Calculated properties

Calculations on Ga3Al2N4P (space group R3m) with vdW-DF2 yield a density of states within about 0.2 eV of the Fermi level of 0.057 states/eV per atom.

Calculations on tetragonal Cu₃Ti₂ (space group I4/mmm) (biaxially strained by +0.5% in the (001) plane) with DFT-PBEsol yield a lattice constant a of 3.106 Å, a lattice constant c of 13.90 Å, a density of 7.092 g/cm³, a mean distance to the nearest neighbour of 2.578 Å, a shortest distance from Cu to its first shell of neighbours of 2.524 Å and a longest distance from Cu to its first shell of neighbours of 3.106 Å. In experiments on unstrained Cu3Ti2 (I4/mmm), a = 3.13, c = 13.95 Å.

With DFT-PBEsol, we obtain for IrCo3 (space group C2/m) a net magnetic moment of 1.1 μB per atom.

Calculations on tetragonal Cu₃Ag₅ (space group I4mm) (-3% [100] uniaxial strain, lateral dimensions fixed) with r2SCAN+SOC yield a computed band gap of 0.0 eV.

With DFT (LDA), we obtain for tetragonal Bi₂Zn₄CsAs (space group P4/mmm) (remark: doubtful: the cell is unstable against strain in DFT) an elastic constant C11 of 28.31 GPa, an elastic constant C12 of 58.53 GPa, an elastic constant C13 of 27.27 GPa, an elastic constant C33 of 32.09 GPa and an elastic constant C44 of 13.54 GPa.

With DFT-HSE06, we obtain for tetragonal Cd₂Ba₂Sb₂O (space group I4/mmm) a computed band gap of 0.0 eV.

With HSE06+D3, we obtain for orthorhombic chlorogermane (GeH₃Cl) (space group Cmc2₁) (biaxially strained by -2% in the (001) plane) (remark: doubtful) a hole mass (harmonic mean over directions) of 1.594 m_e.

With PET-MAD-S 1.6 (machine-learned potential), we obtain for monoclinic ordered AuAlSe₀.₅S₁.₅ (space group C2) a shear modulus (Hill average) of 19.51 GPa, a Young's modulus (Hill average) of 50.86 GPa, a Poisson's ratio (Hill average) of 0.303, a longitudinal speed of sound in a polycrystal of 3.398 km/s, a transverse speed of sound in a polycrystal of 1.806 km/s and an elastic Debye temperature of 215.7 K.